Relaxed structures from a DFT study of Bi on Cu's site in Cu2O (Pn-3m)

They can include metastable forms and reference structures, such as a clean host or a free molecule. Learned potentials proposed many of the starting structures, and made any amorphous part.

A periodic cell (BiCu35O18, atomic moments summing to 1.9 μB), relaxed in r2SCAN:
54
Lattice="0 -4.2466 -8.4931 -8.4931 0 4.2466 -4.2466 8.4931 0" pbc="T T T"
O -3.175 1.049 -7.473
Cu -2.154 0.009 -6.355
Cu -4.242 2.101 -6.383
Cu -6.346 4.272 -6.289
Cu -4.323 -2.112 -6.245
O -9.452 3.099 -5.366
O -1.1 -1.025 -5.275
O -5.368 3.066 -5.27
O -5.47 -1.136 -5.212
Cu -8.593 -0.114 -4.331
Cu -4.332 -0.024 -4.255
Cu -10.522 2 -4.327
Cu -2.118 2.067 -4.33
Cu -8.46 4.196 -4.271
Cu -4.304 4.198 -4.27
Cu -2.162 -2.1 -4.232
Cu -6.415 1.959 -4.248
Bi -12.352 4.422 -4.062
Cu -6.269 -1.89 -3.732
O -3.209 1.054 -3.257
O -7.459 0.847 -3.219
O -7.465 5.299 -3.187
Cu -8.986 -2.204 -2.431
O -7.067 -2.436 -2.164
Cu -2.158 -0.036 -2.209
Cu -8.461 1.99 -2.201
Cu -4.25 2.113 -2.173
Cu -6.375 4.235 -2.156
Cu -4.318 6.376 -2.24
Cu -4.127 -2.037 -2.061
Cu -6.222 0.102 -2.044
Cu -10.445 4.485 -1.847
O -9.507 3.065 -1.16
O -5.298 3.182 -1.099
O -5.342 7.426 -1.122
O -5.093 -0.906 -0.959
Cu -8.441 4.12 -0.081
Cu -6.367 6.289 -0.112
Cu -8.474 0.003 -0.002
Cu -6.34 2.104 -0.029
Cu -2.19 2.219 -0.021
Cu -4.24 4.255 -0.049
Cu -10.544 6.517 -0.022
Cu -4.107 0.134 0.134
O -11.731 5.401 0.89
O -7.391 5.211 0.969
O -7.378 1.043 1.055
O -3.133 1.212 1.22
Cu -8.556 2.108 2.006
Cu -10.698 4.319 1.955
Cu -8.421 6.296 2.035
Cu -6.289 -0.078 2.056
Cu -6.442 4.158 2.135
O -9.688 3.193 2.992
